Calculated properties

At the MS2 level, Ti5C2N3 in R-3m (-1% biaxial strain in the (0001) plane) shows a volume per atom of 9.6 A^3/atom.

At the PBE level, gamma′-Fe4C in Pm-3m (-1.5% uniaxial strain along [111]) shows a volume per atom of 10.8 A^3/atom.

At the LAK level, In2NAs in P-4m2 shows a volume per atom of 22.3 A^3/atom.

According to PBE, B2 AuZn in Pm-3m, no. 221 (at 12 GPa) has a volume per atom of 14.9 A^3/atom. When AuZn (Pm-3m) at ambient pressure is measured, the volume is 15.58 Å³/atom (diffraction).

According to MACE-MPA-0 (machine-learned potential), ordered Hf0.5Zr0.5O2 in C2/c, no. 15 has a volume per atom of 11.5 A^3/atom.

At the PBEsol level, the niobium phosphide NbP in I4_1md, no. 109 (at 2.5 GPa) shows a volume per atom of 15.3 A^3/atom.

According to PET-MAD-S 1.6 (machine-learned potential), Ti4Hf4CN7 in Amm2, no. 38 has a volume per atom of 10.8 A^3/atom.

At the revPBE+D3(BJ) level, SnSi2O6 in C2, no. 5 (+1.2% biaxial strain in the (100) plane) shows a volume per atom of 13.6 A^3/atom.

According to PBEsol+D3(BJ), Sb2Te3 in R-3m has a volume per atom of 29.8 A^3/atom. Measurements on it find a volume of 31.97 Å³/atom (302 K, diffraction).

According to PBEsol, ordered Zr0.25Ti0.75Si in Pmm2, no. 25 has a volume per atom of 15.2 A^3/atom.

At the r2SCAN level, wurtzite GaAs shows a volume per atom of 22.7 A^3/atom. Measurements on GaAs (F-43m) find a volume of 22.59 Å³/atom (diffraction).

According to GFN1-xTB (tight binding), the cobalt nickel silicide Co3NiSi4 in R3, no. 146 (+3% biaxial strain in the (0001) plane) has a volume per atom of 12.0 A^3/atom.

At the r2SCAN+D3(BJ)-ATM level, the sodium hydride NaH in Fm-3m, no. 225 shows a volume per atom of 13.4 A^3/atom. Experiment gives NaH (Fm-3m) a volume of 14.53 Å³/atom (diffraction).

According to MACE-MPA-0 (machine-learned potential), the zirconium tantalum carbide Zr3Ta5C8 in R-3m, no. 166 (+0.8% uniaxial strain along [0001]) has a volume per atom of 11.8 A^3/atom.

According to MACE-MPA-0 (machine-learned potential), the gadolinium scandium oxide GdScO3 in Pmm2, no. 25 has a volume per atom of 14.7 A^3/atom. Experimentally, GdScO3 (Pnma) has a volume of 12.47 Å³/atom (diffraction).

At the AM05 level, ordered Ge0.5Sn0.5O2 in P-4m2, no. 115 shows a volume per atom of 10.8 A^3/atom.

According to rev-vdW-DF2, In2PCl in P-6m2, no. 187 (at 1 GPa) has a volume per atom of 31.9 A^3/atom.

According to PBEsol, C3Si7 in Imm2, no. 44 has a volume per atom of 13.5 A^3/atom.

According to PBEsol, the aluminum boride AlB2 in P6/mmm, no. 191 has a volume per atom of 8.5 A^3/atom.

At the PBEsol level, CuSbS2 in R3m shows a volume per atom of 21.2 A^3/atom. When CuSbS2 (Pnma) is measured, the volume is 20.69 Å³/atom (diffraction).

At the PBE level, PbSnSTe in Pmm2, no. 25 (-1.5% biaxial strain in the (001) plane) shows a volume per atom of 31.4 A^3/atom.

At the PBEsol level, SrC2N2Te2 in C2/c shows a volume per atom of 22.9 A^3/atom.

According to PBEsol, CuSbS2O8 in Pm, no. 6 (-0.8% biaxial strain in the (001) plane) has a volume per atom of 12.7 A^3/atom.

At the rev-vdW-DF2 level, ordered Cd0.5Zn0.5Se0.5Te0.5 in Pmm2, no. 25 (-2% biaxial strain in the (001) plane) shows a volume per atom of 29.1 A^3/atom.

At the GFN1-xTB (tight binding) level, ordered MoS1.5Se0.25Te0.25 in Pm, no. 6 (at 2 GPa) (remark: doubtful: it relaxed to a cell whose proportions differ from the given one's by over 8%) shows a volume per atom of 17.8 A^3/atom.

At the SevenNet-0 (machine-learned potential) level, the Ru-Co-Al compound RuCoAl2 in Fm-3m, no. 225 shows a volume per atom of 12.7 A^3/atom.

At the r2SCAN level, ordered Hf0.5Zr0.5N in Pmma, no. 51 (-2.4% biaxial strain in the (010) plane) shows a volume per atom of 11.4 A^3/atom.

According to PET-OMat-S (machine-learned potential), the indium sulfide InS in P6_3mc, no. 186 has a volume per atom of 29.0 A^3/atom. As measured, InS (Pnnm) has a volume of 23.29 Å³/atom (diffraction).

According to PET-OMat-S+D3(BJ) (machine-learned potential), ordered SrZr0.5Ti0.5O3 in Fm-3m, no. 225 (-2% biaxial strain in the (111) plane) has a volume per atom of 12.8 A^3/atom.

At the PET-MAD-S 1.6 (machine-learned potential) level, the zirconium niobium nitride Zr2Nb3N5 in R-3m, no. 166 (at 3 GPa) shows a volume per atom of 11.2 A^3/atom.

According to LDA, ordered Zn0.5Cd0.5Te in P-4m2, no. 115 has a volume per atom of 29.5 A^3/atom.

According to PET-OMat-S (machine-learned potential), In4AlP5 in Imm2 has a volume per atom of 25.2 A^3/atom.